tetragonal Ta<sub>2</sub>MnFe (space group P4/mmm, no. 123) by DFT (PBEsol) -> DOS within ~0.2 eV of E<sub>F</sub> 0.661 states/eV per atom, average band velocity magnitude at E<sub>F</sub> 3.680 10⁵ m/s, near-E<sub>F</sub> spin polarization 57.74 %, maximum spin magnetic moment on a single atom 0.939 μB
MnP-type nickel monogermanide, +0.75% (001) biaxial strain by vdW-DF -> DOS within ~0.2 eV of E<sub>F</sub> 0.320 states/eV per atom
tetragonal La<sub>2</sub>RuAlO<sub>6</sub> (space group I4/m, no. 87), uniaxial [001] strain of +2.4% by r2SCAN meta-GGA (remark: doubtful: the cells may be in different spin or electronic states, so their differences needn't come from the stated change) -> DOS within ~0.2 eV of E<sub>F</sub> 0.175 states/eV per atom, near-E<sub>F</sub> spin polarization -98.86 %, maximum spin magnetic moment on a single atom 0.607 μB
TiPdGe (space group P-62m) by PW91 (remark: doubtful) -> DOS within ~0.2 eV of E<sub>F</sub> 0.506 states/eV per atom
MgCd2ZnSe4 (space group Pmmm), at 3 GPa by DFT (PBE) (remark: doubtful) -> DOS within ~0.2 eV of E<sub>F</sub> 0.104 states/eV per atom
tetragonal LaAuSi (space group I4<sub>1</sub>md, no. 109) by DFT (PBEsol) -> DOS within ~0.2 eV of E<sub>F</sub> 0.745 states/eV per atom
Cd3PdN (space group Pm-3m) by DFT (PBE) -> DOS within ~0.2 eV of E<sub>F</sub> 0.432 states/eV per atom
cubic LiZrIr<sub>2</sub> (space group Fm-3m, no. 225), at a pressure of 2 GPa by DFT (PBEsol) -> DOS within ~0.2 eV of E<sub>F</sub> 0.478 states/eV per atom, average band velocity magnitude at E<sub>F</sub> 6.848 10⁵ m/s
monoclinic SnReS<sub>4</sub> (space group P2/m, no. 10), at a pressure of 6 GPa by rev-vdW-DF2 (remark: doubtful: the average over energy may be far from the value at the Fermi level itself, and can even change the other way) -> DOS within ~0.2 eV of E<sub>F</sub> 0.566 states/eV per atom
tetragonal Bi<sub>2</sub>FeAlO<sub>6</sub> (space group P4/mmm, no. 123), at a pressure of 6 GPa by DFT (PBEsol) -> DOS within ~0.2 eV of E<sub>F</sub> 0.290 states/eV per atom, near-E<sub>F</sub> spin polarization -59.45 %
orthorhombic ordered PtGe<sub>0.5</sub>Si<sub>0.5</sub> (space group Pmc2<sub>1</sub>, no. 26) by DFT (PBE) -> DOS within ~0.2 eV of E<sub>F</sub> 0.231 states/eV per atom
orthorhombic ordered TaSi<sub>0.5</sub>Ge<sub>0.5</sub> (space group Immm, no. 71) by LAK -> DOS within ~0.2 eV of E<sub>F</sub> 0.413 states/eV per atom, average band velocity magnitude at E<sub>F</sub> 7.435 10⁵ m/s
tetragonal BaAl<sub>4</sub> (space group I4/mmm, no. 139) by r2SCAN meta-GGA -> DOS within ~0.2 eV of E<sub>F</sub> 0.243 states/eV per atom, T<sub>m</sub> 1308 K [experiment: melting point 1377 K (thermal analysis)]
hexagonal ordered Hf<sub>0.5</sub>Zr<sub>0.5</sub>N (space group P-6m2, no. 187), +1.6% biaxial (0001) strain at constant perpendicular cell length by TPSS -> DOS within ~0.2 eV of E<sub>F</sub> 0.249 states/eV per atom
tetragonal iron monoxide (space group P4<sub>2</sub>/mmc, no. 131), at the lattice parameters of CuO by DFT (PBE) -> DOS within ~0.2 eV of E<sub>F</sub> 1.267 states/eV per atom, average band velocity magnitude at E<sub>F</sub> 1.601 10⁵ m/s, near-E<sub>F</sub> spin polarization -51.67 %, maximum spin magnetic moment on a single atom 2.603 μB [experiment: FeO (Fm-3m): ordered moment 4.03 μB (for Fe, for the composition Fe₀.₉₉O, at 8 K, by neutron diffraction, on a powder)]
δ-TaN (space group Fm-3m) by SCAN (remark: doubtful) -> DOS within ~0.2 eV of E<sub>F</sub> 0.355 states/eV per atom
NaCl-type SmO, at a pressure of 3 GPa by LAK -> DOS within ~0.2 eV of E<sub>F</sub> 0.949 states/eV per atom, average band velocity magnitude at E<sub>F</sub> 1.403 10⁵ m/s, near-E<sub>F</sub> spin polarization 86.20 %, maximum spin magnetic moment on a single atom 5.426 μB
Hf2VS4Se2, sheet by r2SCAN meta-GGA -> DOS within ~0.2 eV of E<sub>F</sub> 0.239 states/eV per atom, near-E<sub>F</sub> spin polarization 76.94 %, maximum spin magnetic moment on a single atom 1.224 μB
monoclinic Ni<sub>3</sub>Cu<sub>3</sub>InBi (space group Pm, no. 6), +1% biaxial (001) strain at constant perpendicular cell length by DFT-LDA -> DOS within ~0.2 eV of E<sub>F</sub> 0.543 states/eV per atom, strain-induced change in total energy 2.728 meV/atom, average in-plane normal stress (+ tensile, − compressive) 3.136 GPa
SiC (space group P-6m2) by SCAN -> DOS within ~0.2 eV of E<sub>F</sub> 0.264 states/eV per atom, average band velocity magnitude at E<sub>F</sub> 11.48 10⁵ m/s
tetragonal YFeBC (space group P4mm, no. 99) by DFT (PBEsol) -> DOS within ~0.2 eV of E<sub>F</sub> 0.673 states/eV per atom, near-E<sub>F</sub> spin polarization -54.65 %, maximum spin magnetic moment on a single atom 1.377 μB
rhombohedral Ga<sub>2</sub>SeTe<sub>2</sub> (space group R-3m, no. 166) by rev-vdW-DF2 -> DOS within ~0.2 eV of E<sub>F</sub> 0.418 states/eV per atom
Al (space group Ia-3d) by PBE+D3(BJ) -> DOS within ~0.2 eV of E<sub>F</sub> 0.733 states/eV per atom
AlB2-type scandium diboride (space group P6/mmm, no. 191), uniaxial [11-20] strain of +2% by RPBE -> DOS within ~0.2 eV of E<sub>F</sub> 0.307 states/eV per atom, average band velocity magnitude at E<sub>F</sub> 5.897 10⁵ m/s, strain-induced change in total energy 5.951 meV/atom, σ (uniaxial, tension positive) 9.142 GPa
rhombohedral PtTiN<sub>2</sub> (space group R-3m, no. 166), at a pressure of 15 GPa by DFT (PBE) -> DOS within ~0.2 eV of E<sub>F</sub> 0.672 states/eV per atom, average band velocity magnitude at E<sub>F</sub> 3.607 10⁵ m/s
orthorhombic HfZrNbN<sub>3</sub> (space group Imm2, no. 44) by PW91 -> DOS within ~0.2 eV of E<sub>F</sub> 0.331 states/eV per atom
WVS₄ (space group P6̄m2) by DFT (PBE) -> DOS within ~0.2 eV of E<sub>F</sub> 0.276 states/eV per atom, near-E<sub>F</sub> spin polarization -41.08 %, maximum spin magnetic moment on a single atom 0.907 μB
orthorhombic copper disulphide (space group Pnnm, no. 58) by DFT (PBEsol) -> DOS within ~0.2 eV of E<sub>F</sub> 0.437 states/eV per atom
tetragonal Sr<sub>2</sub>RuNbO<sub>6</sub> (space group P4/mmm, no. 123), at a pressure of 3 GPa by r2SCAN meta-GGA (remark: doubtful) -> DOS within ~0.2 eV of E<sub>F</sub> 0.144 states/eV per atom, near-E<sub>F</sub> spin polarization -87.96 %, maximum spin magnetic moment on a single atom 0.608 μB
FeCoB2 (space group I-4m2) by DFT-LDA -> DOS within ~0.2 eV of E<sub>F</sub> 0.585 states/eV per atom, near-E<sub>F</sub> spin polarization -42.80 %, maximum spin magnetic moment on a single atom 1.391 μB
PdInSn (space group P3m1) by DFT (PBE) -> DOS within ~0.2 eV of E<sub>F</sub> 0.374 states/eV per atom, average band velocity magnitude at E<sub>F</sub> 8.188 10⁵ m/s
Ba2FeNbO6 (space group P4/mmm), +1.5% biaxial strain in the (001) plane by DFT (PBE) -> DOS within ~0.2 eV of E<sub>F</sub> 0.239 states/eV per atom, near-E<sub>F</sub> spin polarization -38.65 %, maximum spin magnetic moment on a single atom 3.545 μB